Simulation summary

Calculations on InZr<sub>2</sub>C (space group R3m) with r²SCAN yield a lowest optical phonon frequency at Γ (imaginary shown as negative) of 81.22 cm^-1.
With PBEsol, we obtain for ZrLuY (space group P3m1) a lowest optical phonon frequency at Γ (imaginary shown as negative) of 46.14 cm^-1, a basal-plane ρ<sub>e</sub>-ph at 300 K of 78.69 μΩ cm, a 300 K lattice-scattering resistivity along c of 134.6 μΩ cm, an electron-phonon interaction constant lambda of 1.120 and an electronic MFP λ<sub>e</sub> (T = 300 K) of 1.708 nm.
Calculations on Zn<sub>2</sub>GeSiN<sub>4</sub> (space group I-4) with r²SCAN+D3(BJ)-ATM yield a lowest optical phonon frequency at Γ (imaginary shown as negative) of 178.7 cm^-1, an average high-frequency dielectric constant of 5.153, a directionally averaged long-wavelength refractive index of 2.270 and a birefringence (n<sub>e</sub> − n<sub>o</sub>) of -0.009.
Calculations on rhombohedral WS<sub>2</sub> (+1.5% biaxial strain parallel to (0001)) with GFN1-xTB (tight binding) (remark: doubtful: it relaxed to a cell whose proportions differ from the given one's by over 8%) yield a computed lowest direct bandgap of 1.948 eV. As measured, unstrained WS2 (3R, R3m) has a smallest direct gap of 2.06 eV (77 K, A exciton transition energy, exciton binding not added).
Calculations on Li<sub>4</sub>Rb<sub>2</sub>PSb (space group Pmm2) with r²SCAN yield a conduction-band effective mass of 0.28 m0.
With r²SCAN, we obtain for NiHfSi<sub>4</sub> (space group R-3m) a Drude plasma energy ħω_p averaged over directions of 3.501 eV, a Drude plasma energy ħω_p along the c axis of 4.154 eV and a (ρλ)_avg over directions of 21.39 10⁻¹⁶ Ω m².
Calculations on CrVB<sub>2</sub> (space group Amm2) (external pressure of 10 GPa) with LDA yield a volume per atom of 8 Å^3/atom.
Calculations on AuBa (space group P6<sub>3</sub>/mmc) with PBEsol yield a lowest optical phonon frequency at Γ (imaginary shown as negative) of 49.98 cm^-1.
With optB88-vdW, we obtain for Ga<sub>2</sub>O<sub>3</sub> (space group R3m) (-1.5% biaxial strain parallel to (0001)) an E<sub>strain</sub> of 6.553 meV/atom and a mean in-plane stress σ<sub>∥</sub> (positive = tensile) of -6.640 GPa.
With HSE06, we obtain for ZnNa<sub>2</sub>KH<sub>5</sub> (space group Immm) (-1% biaxial strain parallel to (001)) a computed VBM–CBM gap of 1.9 eV.
Calculations on Pb<sub>2</sub>VBr<sub>6</sub> (space group C2/m) with rVV10 yield a lowest optical phonon frequency at Γ (imaginary shown as negative) of 34.13 cm^-1.
Calculations on Mg<sub>2</sub>SrSi<sub>2</sub> (space group I4/mmm) with vdW-DF yield a volume per atom of 24 Å^3/atom.
Calculations on InGaOs (space group I4mm) with r²SCAN yield a theoretical density of 12.65 g/cm^3, an average nearest-neighbour interatomic distance of 2.678 angstrom, an a of 3.286 angstrom, a c of 9.113 angstrom and a mean bond length between the In site and its 10 nearest neighbours of 2.874 angstrom.
With LDA, we obtain for Al<sub>2</sub>CO (space group R-3m) a volume per atom of 10 Å^3/atom.
With HSE06+BSE, we obtain for Al<sub>2</sub>SrGe<sub>2</sub>O<sub>8</sub> (space group P-3) a binding energy of the lowest Q = 0 exciton of 0.989 eV, a spectral position of the lowest-energy bright exciton of 4.880 eV and a n(589 nm) with excitonic effects of 1.717.
Calculations on Pt<sub>3</sub>Nb (space group Pm-3m) with N12 yield a lowest optical phonon frequency at Γ (imaginary shown as negative) of 101.3 cm^-1.
With PBEsol, we obtain for AlIn<sub>3</sub>Sc<sub>2</sub>N<sub>6</sub> (space group Cmmm) a S-wave velocity of the polycrystalline material of 4.263 km/s and a Debye temperature Θ<sub>D</sub> from the average sound velocity of 624.3 K.
Calculations on CsLiSeO4 (space group F-43m) with PBEsol yield a computed lowest direct bandgap of 4.013 eV.
With PBEsol, we obtain for Pt<sub>2</sub>SiGe<sub>2</sub> (space group Cm) a formation energy from the elements of -0.3 eV atom⁻¹.
Calculations on Sc<sub>4</sub>As<sub>3</sub>Te (space group Cmmm) with WC yield a N(E) within ~0.2 eV of E<sub>F</sub> of 0.292 states/eV per atom.
With r²SCAN+SOC, we obtain for V3GeS8 (space group Immm) a magnetic moment of 0.3 μB/atom.
With HSE06, we obtain for ZnTi<sub>2</sub>Si (space group P4/mmm) a computed VBM–CBM gap of 0.0 eV.
Calculations on CuAuK<sub>2</sub>Te<sub>2</sub> (space group P-6m2) with PBEsol yield a Hill-averaged shear modulus G<sub>H</sub> of 16.04 GPa, a Young's modulus (Voigt–Reuss–Hill average) of 41.25 GPa, a c<sub>11</sub> of 87.54 GPa, a c<sub>12</sub> of 50.66 GPa, a c<sub>13</sub> of 11.08 GPa and a c<sub>33</sub> of 29.84 GPa.
With HSE06, we obtain for hawleyite (CdS) a volume per atom of 26 Å^3/atom. Experiment gives it a volume of 24.81 Å³/atom (diffraction).
Calculations on AuAl (space group P4/nmm) with HSE06 yield a N(E) within ~0.4 eV of E<sub>F</sub> of 0.248 states/eV per atom.
Calculations on K<sub>2</sub>TeO<sub>4</sub> (space group I4/mmm) with r²SCAN+rVV10 (remark: doubtful: it includes the strain energy of another functional's geometry) yield a formation energy from the elements of -1.7 eV atom⁻¹.
With HSE06, we obtain for AlGa<sub>2</sub>BAs<sub>4</sub> (space group P3m1) (constrained to the Ga<sub>2</sub>AlBP<sub>4</sub> lattice) a lowest optical phonon frequency at Γ (imaginary shown as negative) of 38.13 cm^-1.
With HSE06, we obtain for MnNaCl<sub>3</sub> (space group R-3) (-1.5% biaxial strain parallel to (11-20)) (remark: without LO-TO splitting) an ω<sub>max</sub>(Γ) of 242 cm^-1.
Calculations on Cu<sub>4</sub>ZnNb (space group F-43m) with r²SCAN+SOC yield a formation energy from the elements of 0.1 eV atom⁻¹.
Calculations on NiCoBaP<sub>2</sub> (space group I-4m2) with PBEsol yield a N(E) within ~0.2 eV of E<sub>F</sub> of 0.893 states/eV per atom, a spin polarization ratio near the Fermi energy of -10.75 % and a maximum spin magnetic moment on a single atom of 0.310 μB.
Calculations on BiPtTe (space group Pmn2<sub>1</sub>) (uniaxial strain ∥ [001]: +2.4%, transverse dimensions constant) with r²SCAN (remark: without LO-TO splitting) yield an ω<sub>max</sub>(Γ) of 147 cm^-1.
With LDA, we obtain for MoWV<sub>2</sub> (space group Fm-3m) (external pressure of 3 GPa) a lowest optical phonon frequency at Γ (imaginary shown as negative) of 202.4 cm^-1.